First-principles data

Compound & Space group & expt. & Functional & Remark & Result \\
\hline
Sn2(PO4)Cl & Ama2 & - & HSE06 & - & theoretical band gap 3.51 eV \\
Hf$_{3}$Pd$_{2}$CuAl$_{3}$ & P$\bar{6}$2m, #189 & - & r2SCAN & - & density 9.74 g/cm³; energy above competing phases 9 meV/atom; cohesive energy 5.30 eV/atom; states at Fermi level 0.40 per eV per atom \\
HfTa$_{5}$SnSb & Pmm2, #25 & - & r2SCAN & - & energy of formation -0.12 eV/atom \\
Ti6InAlN2 & Fm-3m & - & r2SCAN & - & volume 14.3 Å³/atom \\
MnHPO$_{3}$ & R$\bar{3}$, #148 & - & r²SCAN+U & - & density 3.10 g/cm³ \\
MnTaO$_{4}$ & P$\bar{1}$, #2 & - & derived from a Pourbaix diagram (r²SCAN+U, with tabulated energies of ions and oxides) & - & largest driving force per Mn atom to decompose in water at pH 0 from 1.23 to 1.8 V 1.44 eV \\
MoO$_{3}$·H$_{2}$O & Cm, #8 & - & r²SCAN+D4 & - & net moment 0.00 μB/atom \\
TlCuHfSe3 & Cmcm & - & PBE & - & energy of formation -0.85 eV/atom \\
Be$_{2}$B$_{2}$O$_{5}$ & P2$_{1}$, #4 & - & evGW0 & - & theoretical band gap 11.92 eV \\
monoclinic double perovskite Sr$_{2}$HoTaO$_{6}$ & - & - & HSE06 & 4f moments left out & net moment 0.00 μB/atom \\
Np$_{2}$C & R$\bar{3}$m, #166 & - & r²SCAN+rVV10 & - & net moment 0.00 μB/atom \\
Ba$_{2}$MnScO$_{5}$ & Pmc2$_{1}$, #26 & - & r²SCAN+U & - & energy of formation -3.02 eV/atom \\
TiWNi$_{2}$B$_{2}$ & Pmn2$_{1}$, #31 & - & r2SCAN & - & shear modulus 183 GPa; Young's modulus 453 GPa \\
SbO$_{2}$ & Pna2$_{1}$, #33 & band gap 3.26 eV (powder, UV-vis absorption at room temperature) & HSE06 & - & theoretical least direct gap 3.38 eV; theoretical band gap with spin-orbit coupling 3.34 eV \\
Au$_{2}$InAl$_{2}$ & P$\bar{3}$m1, #164 & - & r2SCAN & - & net moment 0.00 μB/atom \\
YAl2 & Fd-3m & density 3.933 g/cm³ (X-ray density) & PBE & - & density 3.88 g/cm³; energy above competing phases -76 meV/atom; cohesive energy 4.22 eV/atom; states at Fermi level 0.68 per eV per atom \\